DFT results

formula & symmetry & system & measured & functional & remark & result \\
\hline
NaGaAsH & No. 186 & - & - & PBEsol & - & calculated minimum direct band gap 1.229 eV \\
MnV2B4 & Immm & - & - & PBEsol & - & minimum optical phonon frequency ω$_{min}$ at the Γ point (imaginary modes negative) 212.7 cm⁻¹ \\
Pb3HgS4 & Pmm2 & - & - & HSE06 & - & calculated minimum direct band gap 0.930 eV \\
orpiment (arsenic trisulfide) & - & under uniaxial strain of -3.6% in the [001] direction & - & r2SCAN+D3(BJ) & - & longest S–neighbour distance in the first coordination sphere 2.282 Å; ⟨ε$_{⊥}$⟩ 2.021 % \\
intermetallic TiCo$_{5}$Al$_{4}$ & No. 123 & - & - & PBEsol & - & ΔH$_{f}$ -0.58 eV per atom \\
HfZrTiSnS$_{8}$ & No. 10 & - & - & r2SCAN+rVV10 & - & cell volume per atom 22.0 A^3/atom \\
TiMo$_{2}$TaSi$_{4}$ (titanium molybdenum tantalum silicide) & No. 25 & (100) biaxial strain, ε = -1.2% & - & r2SCAN & doubtful & density of states N(E) averaged over approximately E$_{F}$ ± 0.2 eV 0.407 states/eV per atom; energy relative to the unstrained structure 4.696 meV atom⁻¹ \\
Rh6CoPt & Cmmm & - & - & PBEsol & - & cell volume per atom 13.4 A^3/atom \\
intermetallic PtZn$_{7}$Ag & No. 42 & - & - & r2SCAN & - & K$_{0}$ 115 GPa \\
C$_{4}$H$_{12}$Cl$_{2}$CoN$_{20}$ & No. 104 & at 8 GPa & C4H12Cl2CoN20 (P4nc) at ambient pressure: volume = 10.23 Å³/atom (153 K, diffraction) & PBEsol & - & cell volume per atom 8.1 A^3/atom \\
ScPdLiAl & I-4m2 & - & - & HSE06 & without LO-TO splitting & highest phonon wavenumber at q = 0 (without LO–TO splitting) 402 cm⁻¹ \\
As$_{2}$SeTe$_{2}$ & No. 166 & - & - & OFR2 & - & conduction-band effective mass 0.10 m₀ \\
GaB3N2Sb2 & Pm & - & - & LDA & - & density of states N(E) averaged over approximately E$_{F}$ ± 0.2 eV 0.261 states/eV per atom \\
carbon dioxide & No. 14 & - & CO2 (alpha-CO2 (cubic), Pa-3): highest zone-centre phonon = 2344 cm⁻¹ (film, 65 K, infrared transmission spectroscopy) & r2SCAN & without LO-TO splitting & highest phonon wavenumber at q = 0 (without LO–TO splitting) 1422 cm⁻¹ \\
C$_{2}$H$_{12}$B$_{2}$N$_{2}$ & No. 14 & - & - & rVV10 & - & calculated E$_{gap}$ 5.98 eV \\
SbO$_{2}$IF$_{8}$ & No. 14 & at 2 GPa & - & PBEsol+D3(BJ) & - & calculated E$_{gap}$ 2.60 eV \\
IGZO & No. 160 & - & InGaZnO4 (R-3m): band gap = 3.27 eV (powder, optical gap) & TASK & - & calculated minimum direct band gap 2.705 eV \\
CaCu$_{2}$VS$_{4}$ (calcium copper vanadium sulfide) & No. 121 & at 3 GPa & - & HSE06 & - & magnetization M 0.12 μB per atom \\
In4TeS3 & C2/m & Cm order with 50% unlike pairs & - & PET-MAD-S 1.6 (machine-learned potential) & - & cell volume per atom 27.0 A^3/atom \\
C$_{4}$H$_{5}$N$_{3}$O$_{2}$ & No. 1 & - & - & vdW-DF-cx & - & conduction-band effective mass 2.83 m₀ \\
bismuth tungstate & No. 41 & (100) biaxial strain, ε = +2% & - & HSE06 & doubtful & m$_{h}$* (harmonic average over directions) 2.585 m₀ \\
WMn3Te8 & R-3m & - & - & rev-vdW-DF2 & - & theoretical density 7.328 g/cm^3; average nearest-neighbor distance ⟨d$_{NN}$⟩ 2.685 Å; cell length a 7.425 Å; lattice parameter c 19.50 Å; average of the 6 shortest interatomic distances from the W site 2.726 Å \\
dinickel germanide & No. 194 & - & a = 3.96 Å (NiAs type) & r2SCAN & - & cell length a 3.981 Å; lattice parameter c 5.031 Å; theoretical density 9.138 g/cm^3; average nearest-neighbor distance ⟨d$_{NN}$⟩ 2.371 Å; distance from germanium to the closest atom in its first coordination shell 2.299 Å; longest Ge–neighbour distance in the first coordination sphere 2.620 Å \\
Ta$_{2}$HfGe$_{3}$C$_{6}$ & No. 156 & - & - & HISS & - & cell volume per atom 13.2 A^3/atom \\
intermetallic Mn$_{6}$GaSn & No. 123 & - & - & SOGGA & not the ground state; doubtful: the cells may be in different spin or electronic states, so their differences needn't come from the stated change & cell volume per atom 12.6 A^3/atom \\
LiSe$_{8}$ (lithium selenide) & No. 8 & - & - & r2SCAN & - & theoretical density 3.833 g/cm^3; average nearest-neighbor distance ⟨d$_{NN}$⟩ 2.257 Å; cell length a 10.49 Å; unit-cell edge length b 9.357 Å; lattice parameter c 5.769 Å; lattice angle β of the conventional cell 102.2 degrees \\
Tl2LiAlH6 & Fm-3m & - & - & LAK & - & ΔH$_{f}$ -0.02 eV per atom \\
intermetallic ZrCrIr$_{6}$ & No. 123 & - & - & r2SCAN & - & density of states N(E) averaged over approximately E$_{F}$ ± 0.2 eV 0.733 states/eV per atom; spin polarization P close to the Fermi level 22.82 %; maximum site-projected spin moment 2.371 μ_B \\
ordered ScP$_{0.5}$As$_{0.5}$ & No. 194 & - & - & SCAN & - & density of states N(E) averaged over approximately E$_{F}$ ± 0.2 eV 0.135 states/eV per atom \\
Mn$_{2}$Ga$_{2}$Si (manganese gallium silicide) & No. 164 & - & - & LDA & - & cell volume per atom 13.3 A^3/atom \\
Cd$_{6}$ZnS$_{2}$Se$_{5}$ & No. 160 & - & - & HSE06 & - & calculated E$_{gap}$ 1.61 eV \\
beta-tridymite silica & - & - & - & mTASK & doubtful & m$_{h}$* (harmonic average over directions) 1.437 m₀ \\